Computed values

hexagonal VSe (P6_3/mmc, #194) by r²SCAN -> formation energy from the elements -1.06 eV/atom
monoclinic KNaZnO2 (C2/c, #15) by r²SCAN -> formation energy from the elements -1.52 eV/atom
monoclinic Fe2F7 (P2_1, #4) by r²SCAN+U -> formation energy from the elements -2.28 eV/atom
trigonal K2GeF6 (P-3m1, #164) by r²SCAN0 -> formation energy from the elements -3.07 eV/atom; vs expt.: formation enthalpy -2603 kJ/mol, or -2.998 eV per atom (at 298 K, by solution calorimetry)
trigonal Pt2In3 (P-3m1, #164) by r²SCAN -> formation energy from the elements -0.60 eV/atom
trigonal In2HfF6 (P-3m1, #164) by GGA-PBE -> formation energy from the elements -2.87 eV/atom
monoclinic MoTcCl7 (C2/m, #12) by r²SCAN+rVV10 -> formation energy from the elements -1.12 eV/atom
orthorhombic ScIr3Si2 (Imma, #74), spin polarisation off by r²SCAN -> formation energy from the elements -0.92 eV/atom
Rb2Pb2S3 (C2/m) by GGA-PBE -> formation energy from the elements -0.75 eV/atom
monoclinic LiCo2O4 (P2/m, #10) by r²SCAN -> formation energy from the elements -1.48 eV/atom
tetragonal KAg2LaTe4 (I4mm, #107) by r²SCAN+rVV10 -> formation energy from the elements -0.88 eV/atom
monoclinic ZrTa2B7 (C2/m, #12) by r²SCAN -> formation energy from the elements -0.77 eV/atom
cubic CaMn3Al4O12 (Im-3, #204) by r²SCAN+U -> formation energy from the elements -2.79 eV/atom
monoclinic Ag4Cl5F3 (Pm, #6) by GGA-PBEsol -> formation energy from the elements -0.64 eV/atom
tetragonal Hf2AlGe2 (P4/mbm, #127) by GGA-PBE -> formation energy from the elements -0.39 eV/atom
orthorhombic AlVO4 (Cmcm, #63), spin polarisation off by r²SCAN -> formation energy from the elements -2.84 eV/atom
cubic Mn2CrN4 (Fd-3m, #227) by r²SCAN -> formation energy from the elements -0.44 eV/atom
rhombohedral Sb2Se3 by r²SCAN -> formation energy from the elements -0.26 eV/atom; vs expt.: Sb2Se3 (orthorhombic, Pnma): formation enthalpy -127.6 kJ/mol (298 K)
monoclinic LaNiC2 (Cc, #9) by r²SCAN -> formation energy from the elements -0.33 eV/atom
La2Ni3Cu14 (R-3m) by r²SCAN -> formation energy from the elements -0.12 eV/atom
spinel MnFe2O4 by r²SCAN+rVV10 -> formation energy from the elements -1.83 eV/atom; vs expt.: formation enthalpy -292.8 kcal/mol (spinel, 298 K, galvanic cell EMF)
zinc-blende GaSb by r²SCAN+rVV10 -> formation energy from the elements -0.21 eV/atom; vs expt.: formation enthalpy -41.9 kJ/mol
tetragonal BiCuOTe (P4/nmm, #129) by r²SCAN -> formation energy from the elements -0.60 eV/atom
monoclinic MnCr2Se3S (Cm, #8) by r²SCAN -> formation energy from the elements -0.92 eV/atom
orthorhombic Ba2LaGaS5 (Ima2, #46) by r²SCAN+rVV10 -> formation energy from the elements -2.10 eV/atom
CsCuSe (P4/nmm) by r²SCAN -> formation energy from the elements -0.69 eV/atom
RbFe2F6 (Pnma) by r²SCAN -> formation energy from the elements -2.71 eV/atom
monoclinic Ca4Fe2Ti2O11 (Cc, #9) by r²SCAN+U -> formation energy from the elements -2.97 eV/atom
orthorhombic KMnBr3 (Pnma, #62) by r²SCAN+rVV10 -> formation energy from the elements -1.55 eV/atom
Ge2TeS (Pc) by GGA-PBE -> formation energy from the elements -0.13 eV/atom
rhombohedral InSCl (R3m, #160) by r²SCAN+rVV10 -> formation energy from the elements -1.07 eV/atom
4Hb-TaSe2 by GGA-PBE -> formation energy from the elements -0.81 eV/atom